Computed values

orthorhombic FeOCl [#59] / LAK / calculated bandgap energy 1.69 eV; vs experiment: band gap 1.9 eV
AuCu3-type Pd$_3$Lu / revPBE+D3 / formation energy -0.89 eV/atom
cubic CdO [#225] / vdW-DF3-opt2 / a-axis length 4.717 Å; vs experiment: a = 4.695 Å (cubic)
tetragonal FeCuSe$_2$ [#111], at the r²SCAN equilibrium geometry / CAM-B3LYP / calculated bandgap energy 4.05 eV
InP / r2SCAN+rVV10 / longitudinal acoustic velocity (v$_L$) 4.94 km/s / transverse sound velocity v$_t$ 2.67 km/s / Debye temp. 299 K; vs experiment: longitudinal speed of sound 5.13 km/s, transverse speed of sound 3.1 km/s (zincblende, 300 K), Debye temperature 420 K (zincblende, 273 K, calorimetric)
B2 IrLu / DFT-HSE06 / V/N 18.7 Å^3/atom; vs experiment: volume 18.46 Å³/atom (diffraction)
tetragonal VEuO$_4$ [#141] / r2SCANh / site-resolved spin magnetic moment of Eu 5.92 μ_B
GaN, at the r²SCAN equilibrium geometry / AFQMC (remark: in a supercell of 12 atoms, carried to the infinite crystal by the RPA) / V/N 11.4 Å^3/atom; vs experiment: volume 11.52 Å³/atom (diffraction)
BaMgF4 [Cmc21] / r2SCANh / G (polycrystalline average) 34.7 GPa / isotropic modulus of elasticity E 87.7 GPa / polycrystalline Poisson's ratio ν 0.263 / single-crystal elastic constant C11 144 GPa / single-crystal elastic constant C12 35.1 GPa / single-crystal elastic constant C13 67.9 GPa; vs experiment: shear modulus 33.18 GPa (orthorhombic, 293 K, Hill average of single-crystal constants, ultrasonic pulse), Poisson's ratio 0.269 (orthorhombic, 293 K, Hill average of single-crystal constants, ultrasonic pulse)
orthorhombic Sn$_2$ZnNa$_2$S$_6$ [#43], structure relaxed with r2SCAN+rVV10 / G0W0 from r2SCAN / calculated bandgap energy 3.41 eV; vs experiment: band gap 2.71 eV (orthorhombic)
trigonal Cr$_2$N [#162] / revPBE+D3 / site-resolved spin magnetic moment of Cr 0.71 μ_B
monoclinic VLaO$_4$ / vdW-DF3-opt2 / a-axis length 6.708 Å / lattice constant b 7.274 Å / unit-cell parameter c 8.374 Å / β 125.78 °; vs experiment: b = 7.276, c = 6.724 Å (monoclinic monazite, 300 K, P21/n setting, powder XRD, on the paper's own axes)
B2 GaRu / DFT-PBEsol / formation energy -0.30 eV/atom; vs experiment: formation enthalpy -70.8 kJ/mol (give or take 0.024, by direct synthesis calorimetry)
monoclinic NiPS$_3$ [#12] / revPBE+D3 (remark: D3 may have made this false) / formation energy -0.32 eV/atom
TlSe-type TlS / r2SCAN+rVV10, corrected for spin-orbit coupling / calculated bandgap energy 0.58 eV; vs experiment: band gap 0.9 eV
Al$_2$Mg$_3$Si$_3$O$_{12}$ garnet / LAK / single-crystal elastic constant C33 300 GPa / single-crystal elastic constant C44 89.3 GPa / single-crystal elastic constant C66 89.3 GPa; vs experiment: C44 91.6 GPa (garnet, Brillouin scattering)